DFT results

[r2SCAN] Cu4BaAs2 (space group Cmmm), +1.2% equibiaxial strain in (100) (remark: without LO-TO splitting): top optical phonon = 254 cm-1
[PBEsol] Al9RuMo2 (space group P312): energy of formation = -0.24 eV/atom
[MS-PBEl] CdHg2Zn2Se5 (space group R3m), +1.2% biaxial strain in the (0001) plane: energy relative to the unstrained cell = 2.072 meV/atom, mean in-plane stress, positive in tension = 1.007 GPa
[MACE-MPA-0 (machine-learned potential)] Sc3Y2N5 (space group R3m) (remark: without LO-TO splitting): top optical phonon = 602 cm-1
[PBEsol] ordered Sc0.8Ga0.2N (space group Immm): transverse speed of sound in a polycrystal = 5.418 km/s, elastic Debye temperature = 806.9 K
[HSE06+D3(BJ)] Sb2S2Te (space group R-3m): calculated band gap = 1.18 eV
[LDA] Pt3Rh (space group Pmmm) (remark: doubtful): mean Fermi velocity = 3.285 10⁵ m/s
[SCC-DFTB (tight binding)] hexagonal diamond Si (space group P63/mmc), +1.5% equibiaxial strain in (0001): lowest optical phonon at the zone centre (negative if imaginary) = 126.5 cm⁻¹
[PBEsol] chalcopyrite GaCuSe2, under uniaxial strain of -1.6% in the [100] direction (remark: without LO-TO splitting): top optical phonon = 246 cm-1; vs lab value: unstrained GaCuSe2 (I-42d): highest zone-centre phonon = 257 cm⁻¹ (polarised infrared reflectivity)
[r2SCAN] Al3Ta2 (space group C2/m): energy of formation = -0.27 eV/atom; vs lab value: Al3Ta2 (phase not stated): formation enthalpy = -94.6 kJ/mol (298 K, Knudsen effusion mass spectrometry)
[r2SCAN] Al2GeS (space group I-42d): calculated smallest direct gap = 1.842 eV
[HISS] Al3Ga2InAs4Sb2 (space group Cm), under uniaxial strain of -1.5% in the [100] direction: calculated band gap = 1.23 eV
[LDA] ordered K0.5Na0.5GeH3 (space group Pm): mean electron mass = 0.35 m_e
[LAK] C16 Zr2Ni (space group I4/mcm): density of states within about 0.2 eV of the Fermi level = 0.879 states/eV per atom
[r2SCAN] CsCl-type VFe, -1% equibiaxial strain in (001) (remark: doubtful; without LO-TO splitting): top optical phonon = 204 cm-1
[r2SCAN] Cu2NaTlSe2 (space group P-3m1): mean electron mass = 0.46 m_e
[PBEsol] Ir5Ta3 (space group Amm2): lowest optical phonon at the zone centre (negative if imaginary) = 86.48 cm⁻¹
[MACE-MPA-0 (machine-learned potential)] Al5PBi2Sb2 (space group R3m): bulk modulus = 54 GPa
[r2SCAN] GaNi2 (space group I4/mcm), 8 GPa: lowest optical phonon at the zone centre (negative if imaginary) = -38.65 cm⁻¹
[r2SCAN] Al2AgO3Cl (space group Cm): volume = 14.6 Å³/atom
[rVV10] ordered HfS0.5SeTe0.5 (space group P3m1): volume = 26.6 Å³/atom
[GAM] ordered CdSnAs0.5Sb1.5 (space group C2), under uniaxial strain of -1.5% in the [100] direction: volume = 36.1 Å³/atom
[HSEsol] ordered Ba0.5Ca0.5Y2 (space group P4/mmm): volume = 37.4 Å³/atom
[r2SCAN+rVV10+SOC] Ga2AlB2P5 (space group R3m): volume = 16.7 Å³/atom
[r2SCAN] Al2NiLa (space group Cmcm): energy of formation = -0.62 eV/atom
[r2SCAN] Ga2NSb (space group Pmc21), -2.4% uniaxial strain along [100]: volume = 18.6 Å³/atom
[r2SCAN] ordered Sc2Se1.5S0.5Te (space group C2), +2% equibiaxial strain in (010): longest distance from Te to its first shell of neighbours = 2.945 Å, strain normal to the (010) plane = -1.490 %
[TASK] MgNiO2 (space group Pmmm): hole mass (harmonic mean over directions) = 3.639 m_e, largest spin moment on one atom = 1.551 μB
[HSE06] LaRu2Si2N (space group I4/mmm), +3% uniaxial strain along [110], other dimensions held: lowest optical phonon at the zone centre (negative if imaginary) = -46.98 cm⁻¹
[PET-MAD-S 1.6 (machine-learned potential)] Y2NBi (space group P4/nmm): lowest optical phonon at the zone centre (negative if imaginary) = 50.57 cm⁻¹
[SevenNet-l3i5 (machine-learned potential)] NiSr2Si3 (space group Pmm2): energy of formation = -0.47 eV/atom
[HSE12s] Pt2TaMgSr (space group I-4m2): calculated band gap = 0.00 eV